NaHV₂O₆ in R3
functional: PET-MAD-S 1.6+D3(BJ) (machine-learned potential)
volume: 11 Å³ per atom

perovskite-type RbNbO₃ in Amm2
functional: optB88-vdW
volume: 14 Å³ per atom
measured: volume 13.63 Å³/atom (300 K, diffraction)

SrAl₂HfO₆ in P4/mmm, under an applied pressure of 6 GPa
functional: PBE
volume: 10 Å³ per atom

La₂RuAlO₆ in P4/mmm, under an applied pressure of 1.5 GPa
functional: CHGNet 0.3.0 (machine-learned potential)
volume: 12 Å³ per atom